- ReI3 (C2/m): r²SCAN+rVV10 volume 37.3 Å³/atom; vs experimental value: ReI3 (P21/m): volume 35.92 Å³/atom (diffraction)
- BaSc₈Sn₂Te₈ (Cmcm, No. 63): DFT-r2SCAN volume 28.1 Å³/atom